Computed values

formula & space group & case & expt. & method & result \\
\hline
SnCo$_{2}$Sc & Fm$\bar{3}$m & at 15 gigapascals & SnCo2Sc (Fm-3m) at ambient pressure: ordered moment = 0.55 μB (for Co, magnetization at 5 K) & OFR2 & mean density of states in a window of roughly ±0.2 eV centred on E$_{F}$ 0.327 states/eV per atom; average electron speed at the Fermi level 4.552 10⁵ m/s; spin polarization near the Fermi level 83.54 %; maximum site-projected spin moment 0.659 μB \\
Al$_{3}$Ni$_{2}$Y & P6/mmm & - & - & BLYP & mean density of states in a window of roughly ±0.2 eV centred on E$_{F}$ 0.552 states/eV per atom \\
Hf2Ti2C3 & I4/mmm & on the lattice of Hf2Mo2C3 & - & BEEF-vdW & mean density of states in a window of roughly ±0.2 eV centred on E$_{F}$ 0.452 states/eV per atom \\
MgPb$_{4}$Se$_{4}$Te & Imm2 & using the Hg$_{4}$MgSe$_{4}$Te cell parameters & - & LDA & mean density of states in a window of roughly ±0.2 eV centred on E$_{F}$ 0.131 states/eV per atom \\
SnSTe & P6$_{3}$mc & - & - & HSEsol & mean density of states in a window of roughly ±0.2 eV centred on E$_{F}$ 0.200 states/eV per atom \\
CuTiSi$_{2}$ & P4/nmm & - & - & PBEsol & mean density of states in a window of roughly ±0.2 eV centred on E$_{F}$ 0.476 states/eV per atom; polycrystalline shear modulus in the Voigt-Reuss-Hill approximation 99.16 GPa; Hill-averaged Young's modulus 242.6 GPa; c$_{11}$ 254.3 GPa; c$_{12}$ 123.5 GPa; c$_{13}$ 87.64 GPa \\
Ga$_{2}$CuTa & P4/mmm & - & - & LDA & mean density of states in a window of roughly ±0.2 eV centred on E$_{F}$ 0.214 states/eV per atom; average electron speed at the Fermi level 7.953 10⁵ m/s \\
La2PtPdP2 & P-6m2 & +1% biaxial strain in the (0001) plane & - & HSE06 & mean density of states in a window of roughly ±0.2 eV centred on E$_{F}$ 0.162 states/eV per atom; strain energy per atom 2.282 meV/atom; half-trace of the in-plane stress tensor (compression negative) 2.124 GPa \\
MoNb$_{4}$Ta & Cmmm & - & - & r2SCAN+SOC & mean density of states in a window of roughly ±0.2 eV centred on E$_{F}$ 1.178 states/eV per atom \\
Y$_{2}$LaNC$_{2}$ & P$\bar{3}$m1 & +1% biaxial strain parallel to (0001) & - & HSE06 & mean density of states in a window of roughly ±0.2 eV centred on E$_{F}$ 0.793 states/eV per atom; strain energy per atom 2.681 meV/atom; half-trace of the in-plane stress tensor (compression negative) 2.393 GPa \\
CaRu2P2 & I4/mmm & on the lattice of CaCo2P2 & - & r2SCAN+rVV10 & mean density of states in a window of roughly ±0.2 eV centred on E$_{F}$ 0.329 states/eV per atom \\
NbRuRhPt & Pmmm & - & - & LDA & mean density of states in a window of roughly ±0.2 eV centred on E$_{F}$ 0.533 states/eV per atom; average electron speed at the Fermi level 5.339 10⁵ m/s \\